We ran r²SCAN+rVV10 on Zn2Al2S5 (P21) and found that its density is 3.12 g/cm³, its energy above competing phases is 30 meV/atom and its cohesive energy is 4.05 eV/atom.
We ran r²SCAN+rVV10 on a (112)-oriented surface of CePd5Ag2 (I4/mmm) and found that its work function is 4.06 eV.
We ran r²SCAN on Cd4GeS6 (Cc) and found that its volume is 23.8 Å³ per atom. Experiment gives it a volume of 23.06 Å³/atom (293 K, diffraction).
We ran HSE06 on ordered ZnSe0.75S0.25 (R3m) and found that its lattice thermal conductivity in its best direction at 300 K by the Boltzmann equation in HSE06 is 15.49 W/(m K).
We ran r²SCAN on HoFe2Si2 (I4/mmm) and found that its mean ε2 of the transitions between bands from 800 to 2500 nm is 27.4, its mean absorption of a small sphere in water from 700 to 1350 nm is 6.7 μm² per μm³ and its mean absorption of a small sphere in water from 400 to 700 nm is 17.1 μm² per μm³.
We ran HSE06 on monoclinic Eu2SiO4 and found that its calculated band gap is 2.47 eV. When it is measured, the band gap is 2.5 eV (295 K, optical absorption edge).
When Ca4Fe9O17 (C2) is calculated with r²SCAN+rVV10, the volume is 11.5 Å³ per atom.
We ran PBEsol, with HSE06's band energies on CuPt-ordered GaAlAs2 (R3m) and found that its acoustic phonons' share of the electrons' resistance, to the nearest 5% is 10 %, its momentum relaxation time of electrons is 290 fs, its electron mobility from full matrix elements, along the best axis is 5300 cm²/(V s), its size of the Seebeck coefficient with 10¹⁸ electrons per cm³, by that model is 170 μV/K, its electrons' density-of-states mass on HSE06's bands is 0.10 mₑ and its acoustic phonons' share of the holes' resistance, to the nearest 5% is 20 %.
We ran r²SCAN+rVV10 on a (10-13)-oriented surface of InSn2Te3 (P-3m1) and found that its work function is 4.31 eV.
We ran r²SCAN on MgSiO3 (P-1) and found that its net moment is 0.00 μB per atom.
We ran r²SCAN+rVV10 on Cd3(PO4)2 (P21/c) and found that its volume is 12.8 Å³ per atom. In experiments on Cd3(PO4)2 (Cmce), the volume is 12.59 Å³/atom (diffraction).
We ran r²SCAN on Sc2TiGeN2 (P63/mmc) and found that its volume is 13.1 Å³ per atom.
When In3PTe3 (Pmn21) is calculated with r²SCAN+rVV10, the energy of formation is -0.38 eV per atom.
We ran r²SCAN+U on rhombohedral In2O3 and found that its energy of formation is -1.92 eV per atom. As measured, it has a formation enthalpy of -925.92 kJ/mol (α, 298 K).
When Ca2Ni7 (R-3m) is calculated with r²SCAN, the volume is 13.9 Å³ per atom.
We ran r²SCAN on TiGaGe (Cmcm) and found that its shear modulus is 78 GPa and its Young's modulus is 192 GPa.
When Zr7O11N2 (P1) is calculated with G0W0 with spin-orbit coupling, the calculated band gap is 4.86 eV.
We ran Meep, on r²SCAN on ZrIrSn (P-62m) and found that its wire-grid extinction ratio at 248 nm is 31.0 dB and its wire-grid transmittance at 248 nm is 49 %.
When a (201)-oriented surface of Mg2AuInS4 (Cm) is calculated with r²SCAN (remark: perhaps lowered by a distortion), the surface energy is 0.44 J/m².
When chalcopyrite AgGaS2 (I-42d) is calculated with r²SCAN+rVV10 with independent particles and HSE06's gap, at 589 nm, the birefringence at 589 nm, if that lies below the direct gap is 0.041 and the refractive index at 589 nm, if that lies below the direct gap is 2.61.
We ran G0W0 from r²SCAN on Nb12GaSn3 (Pmmm) and found that its lifetime of electrons at 2 eV by G0W0 is 7.5 fs, its inelastic mean free path of electrons at 2 eV by G0W0 is 3.7 nm, its inelastic mean free path of electrons at 5 eV by G0W0 is 0.5 nm, its lifetime of holes at 2 eV by G0W0 is 3.8 fs and its inelastic mean free path of holes at 2 eV by G0W0 is 0.8 nm.
When Co21Ge2B6 (Fm-3m) is calculated with r²SCAN+DMFT at 600 K with a fixed double counting, paramagnetic, with an assumed rate for phonons, the resistivity at 600 K by DMFT is 80 μΩ cm.
When Li2NiF4 (Imma) is calculated with Boltzmann equation in r²SCAN+U, the share of the lattice thermal conductivity that is tunnelling between modes at 300 K by the Boltzmann equation in r2SCAN+U is 8.92 % and the mean width of the phonons, as a share of their frequency, at 300 K by the Boltzmann equation in r2SCAN+U is 3.38 %.
When a (111)-oriented surface of ScGe2 (Cmcm) is calculated with LDA, the surface energy is 1.25 J/m².
When Sc2BiTe (Pbcm) is calculated with r²SCAN, the volume is 26.8 Å³ per atom.
We ran r²SCAN+U on NiCoV4O12 (C2) (remark: the magnetic order is undecided) and found that its largest atomic moment is 2.59 μB, its magnetisation is 0.24 T and its lead of parallel spins over the best other order is 0.0 meV per magnetic atom.
We ran HSE06 on TmAgW2O8 (I-4) (remark: 4f levels left out) and found that its calculated band gap is 3.98 eV.
We ran DD-r²SCANH with spin-orbit coupling on GaTiTaO6 (Pna21) and found that its calculated band gap is 5.39 eV.
When ordered Mg0.5Hg0.5GeP2 (I-4) is calculated with r²SCAN+rVV10, the density is 4.67 g/cm³, the energy above competing phases is 48 meV/atom and the cohesive energy is 3.31 eV/atom.
When ordered In0.25Al0.75Sb (P-43m) is calculated with DD-RSH-CAM with spin-orbit coupling, the calculated excess of the least direct gap over the band gap by DD-RSH-CAM is 0.00 eV.
When Ta3N5 (Cmcm) is calculated with r²SCAN, the lattice thermal conductivity in its best direction at 300 K by the Boltzmann equation in r2SCAN is 16.63 W/(m K) and the rise in the lattice thermal conductivity in r2SCAN at 300 K with one isotope of each element is 0.01 %.
We ran HSE06, on the structure from r²SCAN, of the electrons alone, at long wavelengths on Ca3(PO4)2 (R-3m) and found that its birefringence in HSE06 is 0.020 and its refractive index in HSE06 is 1.712. Experimentally, it has a refractive index of 1.706 (at 589 nm, along c, immersion method). Experimentally, Ca3(PO4)2 (α, P21/c) has a size of the birefringence of 0.003.